Compound  Space group  System  Theory  Remark  Result  expt.
SrC₂N₂Se₂  C2/c, monoclinic  -3.6% uniaxial strain along [001], other dimensions held  PBE+D3(BJ)  doubtful  orientationally averaged effective hole mass (harmonic average) 2.086 mₑ  -
Al₇PAs₆  Imm2, orthorhombic  -  HSE06@PBE  -  calculated bandgap energy 2.14 eV  -
ordered Sr₀.₅Ba₀.₅TiO₃  P4/mmm, tetragonal  -2% biaxial strain in the (001) plane  DFT (PBEsol)  -  mean atomic volume 11.8 Å^3/atom  -
ordered SnS₀.₂₅Se₁.₂₅Te₀.₅  P3m1, trigonal  -  revTPSS  -  N(E) within ~0.4 eV of EF 0.264 states/eV per atom  -
stannite Cu₂ZnSnSe₄  -  -3% uniaxial strain along [001]  DFT (PBEsol)  -  mean atomic volume 22.6 Å^3/atom  unstrained Cu2ZnSnSe4 (I-42m): volume 22.93 Å³/atom (diffraction)
epsilon-InSe  -  -  optB88-vdW  -  mean atomic volume 30.8 Å^3/atom  -
Y2GeO5  C2/c  -1.2% biaxial strain in the (100) plane  PET-OMat-S (machine-learned potential)  -  strain energy per atom 1.619 meV/atom; average of the two in-plane principal stresses (tension taken as positive) -1.499 GPa  -
TiTaNb₂Co₄  Amm2, orthorhombic  on the lattice of TiTaNb2Ru4  r2SCAN meta-GGA  -  net spin moment 0.74 μB/atom  -
PtCu₂  C2/m, monoclinic  -  DFT (PBE)  -  mean atomic volume 13.3 Å^3/atom  -
wurtzite CdS  -  -  DFT (PBE)  -  lowest zone-centre optic mode frequency (negative when imaginary) 43.06 1/cm  -
AlB2-type YB2  P6/mmm  -  r2SCAN meta-GGA  -  mean atomic volume 12.1 Å^3/atom  volume 12.12 Å³/atom (diffraction)
TaN  P63/mmc  -  r2SCAN meta-GGA  without LO-TO splitting  ω_max(Γ) 680 1/cm  -
TaSe2  -  sheet, -2% biaxial strain in its plane  DFT (PBEsol)  -  mean nearest-neighbour distance 2.572 angstrom; thickness t measured between outermost atomic centres 3.388 angstrom; shortest Se nearest-neighbour distance 2.572 angstrom; longest Se–X distance (X = first-shell neighbor) 2.572 angstrom  -
ordered Sn₀.₅Ge₀.₅O  Cmc2₁, orthorhombic  at 4.5 GPa  HSE06@PBE  -  calculated bandgap energy 1.94 eV  -
AuAg₂Bi₂  Cmce, orthorhombic  at 2 GPa  r2SCAN meta-GGA  -  calculated bandgap energy 0.00 eV  -
LiSbO₂  R3̄m, rhombohedral  -  MACE-MPA-0 (machine-learned potential)  -  polycrystalline shear modulus in the Voigt-Reuss-Hill approximation 17.70 GPa; VRH-averaged elastic modulus E 49.43 GPa; elastic constant C11 125.2 GPa; elastic constant C12 85.56 GPa; elastic constant C13 52.35 GPa; elastic constant C33 101.6 GPa  -
antiperovskite Ca₃SnO  -  -  MACE-MPA-0+D3(BJ) (machine-learned potential)  without LO-TO splitting  ω_max(Γ) 288 1/cm  -
Ru2Ni  P63/mmc  -  DFT (PBE)  -  calculated bandgap energy 0.00 eV  -
Zr₂SnMoTe₈  P2/m, monoclinic  -  rVV10  not the ground state  N(E) within ~0.4 eV of EF 0.541 states/eV per atom; spin polarization around the Fermi energy 14.47 %; maximum site-projected spin moment 0.729 Bohr magnetons  -
trigonal Se  P3221  -2.25% uniaxial strain along [11-20]  revPBE+D3  without LO-TO splitting  ω_max(Γ) 212 1/cm  unstrained Se (trigonal, P3121): highest zone-centre phonon 29.5 meV, or 238 cm⁻¹ (A1 mode, Raman)
Ge₂Sb₂Te₅  Cm, monoclinic  +3.6% biaxial strain in the (100) plane  LAK  -  calculated bandgap energy 0.00 eV  unstrained Ge2Sb2Te5 (amorphous): optical gap 0.7 eV (Tauc gap, r = 2, approximate, Tauc plot)
BaFe4O6  C2/m  -  r2SCAN meta-GGA  -  net spin moment 0.00 μB/atom  -
spinel MgTi₂O₄  -  -  DFT (PBEsol)  -  mean atomic volume 10.7 Å^3/atom  -
SnS2  P63/mmc  -  r²SCAN+D3(BJ)  doubtful: it includes the strain energy of another functional's geometry  E − E_1T 318.3 meV/atom  -
Ir₅Sn₇  I4mm, tetragonal  -1.5% uniaxial strain along [001]  DFT (PBE)  -  lattice parameter along the a axis 8.701 angstrom; unit-cell edge length c 6.458 angstrom; ρ 12.17 g/cm³; mean nearest-neighbour distance 2.670 angstrom; shortest Sn nearest-neighbour distance 2.604 angstrom; longest Sn–X distance (X = first-shell neighbor) 3.229 angstrom  -
InGa₄AlN₆  Cm, monoclinic  +1% uniaxial strain along [100]  DFT-LDA  -  calculated bandgap energy 1.67 eV  -
PdNiAu₂Sn₄  P3̄m1, trigonal  -  DFT (PBEsol)  -  lattice parameter along the a axis 4.129 angstrom; unit-cell edge length c 10.85 angstrom; ρ 10.72 g/cm³; mean nearest-neighbour distance 2.661 angstrom; shortest Sn nearest-neighbour distance 2.633 angstrom; longest Sn–X distance (X = first-shell neighbor) 2.815 angstrom  -
ordered In₀.₂Ga₀.₈N  R3m, rhombohedral  -3% biaxial strain in the (0001) plane  DFT-LDA  -  out-of-plane strain normal to (0001) 1.526 %  -
BaH₂  Pnma, orthorhombic  -2.4% uniaxial strain along [100]  optB88-vdW  -  strain energy per atom 1.337 meV/atom; stress along the uniaxial loading direction (positive for tension) -0.946 GPa  -
Cs₂HgCl₄  P2₁, monoclinic  -  PET-OMat-S (machine-learned potential)  -  mean atomic volume 40.9 Å^3/atom  Cs2HgCl4 (Pnma): volume 35.76 Å³/atom (295 K, diffraction)
VWN2  Imm2  +1.6% uniaxial strain along [001]  DFT (PBE)  -  longest V–X distance (X = first-shell neighbor) 2.144 angstrom; average lateral strain -0.299 %  -
GaAlBP₃  P3m1, trigonal  -  MS2  -  calculated bandgap energy 1.21 eV  -